Simulation summary

When the (010) surface of Sr5CaO6 (C2/m) (5.4 Å film) is calculated with LDA, the EA is 2.06 eV.
Experimentally, Fe3Al (Fm-3m) has an ordered moment of 1.46 μB (D03, for Fe, Fe1 site). We ran PBEsol on D03 triiron aluminide and found that its N(E) within ~0.4 eV of E_F is 1.049 states/eV per atom, its degree of spin polarisation around E_F is -18.08 % and its largest local spin magnetic moment μ_spin is 2.346 μB.
We ran PBEsol on a thin (10-10)-oriented layer of Ni3Ti3GeSi2 (roughly 10 angstroms thick, using the ordered phase's crystallographic axes, outermost silicon atoms replaced by lead) and found that its work function Φ is 3.88 eV.
We ran PET-OMat-S (machine-learned potential) on the neutral point defect As_Se (site 1 of 2) in GaY6As2Se3 (C2/m) (supercell size: 36 atoms, reference: pure elements) and found that its E_form is 0.68 eV.
When Mo8W2Ta(001) (C2/m) (t_film = 5.9 Å) is calculated with r2SCAN, the average nearest-neighbor distance is 2.580 Å, the film thickness (nucleus to nucleus) is 5.069 Å and the shortest interatomic contact is 2.533 Å.
In the lab, SrTiO3 (cubic perovskite, Pm-3m) shows an ionisation energy of 7.5 eV ((001) face, photoelectron spectroscopy). We ran r²SCAN+D3(BJ)-ATM+SOC on the (11-20) face of STO (SrTiO3) (R-3) (t_film = 5.4 Å) and found that its E_vac − E_VBM is 5.94 eV.
When Ca2LaNbO6 (C2/m) is calculated with PBEsol, the calculated energy band gap is 3.00 eV.
We ran r2SCAN on RuRb2I6(111) (Fm-3m) (t_film = 19.1 Å) and found that its average nearest-neighbor distance is 2.981 Å, its film thickness (nucleus to nucleus) is 16.30 Å and its shortest interatomic contact is 2.702 Å.
When Pt3Ba(10-10) (R-3m) (t_film = 6.6 Å) is calculated with HSE12s, the calculated energy band gap is 0.00 eV.
We ran r²SCAN+rVV10 on SnNiRhLaSb(100) (P4/nmm) (t_film = 8.8 Å) (remark: doubtful: it includes the strain energy of another functional's geometry) and found that its surface formation energy is 1.30 J/m2.
We ran HSE06 on MnNbAs(10-10) (P-62m) (t_film = 22.3 Å) (remark: not the ground state; doubtful) and found that its work function Φ is 3.90 eV.
As measured, Mn2ErGe2 (I4/mmm) has an ordered moment of 7.7 μB (for Er). When Mn2ErGe2 (I4/mmm) is calculated with r2SCAN, the N(E) within ~0.2 eV of E_F is 1.440 states/eV per atom, the degree of spin polarisation around E_F is -79.39 % and the largest local spin magnetic moment μ_spin is 3.741 μB.
When GaCdSbTe(11-20) (R3m) (t_film = 6.6 Å) is calculated with PET-OMAD-S (machine-learned potential), the surface formation energy is 0.38 J/m2.
We ran rVV10 on a two-dimensional (2D) nanosheet of PtMnSe4 (C2/m) (1-layer slab) (remark: not the ground state) and found that its EA is 5.20 eV.
Measurements on GeBi4Te7 (P-3m1) find a band gap of 0.22 eV (0 K). We ran rVV10 on GeBi4Te7 (P-3m1) and found that its calculated width of the largest electronic gap close to E_F is 0.389 eV and its calculated E_LUMO − E_HOMO is 0.389 eV.
When Nb2CN(11-20) (P6_3/mmc) (t_film = 4.7 Å) is calculated with HSE06, the calculated energy band gap is 0.00 eV.